alpha-Sn (space group Fd-3m) by DFT-r2SCAN (remark: without LO-TO splitting) → highest phonon wavenumber at q = 0 (without LO–TO splitting) 189 cm⁻¹; vs experiment: Sn (alpha-Sn, diamond structure, Fd-3m): highest zone-centre phonon 197 cm⁻¹ (film, Raman spectroscopy)
natisite-type Li2TiSiO5 by DFT-r2SCAN → energy above the convex hull 0.0 meV atom⁻¹, atomization energy per atom 5.92 eV/atom, theoretical density 3.11 g/cm3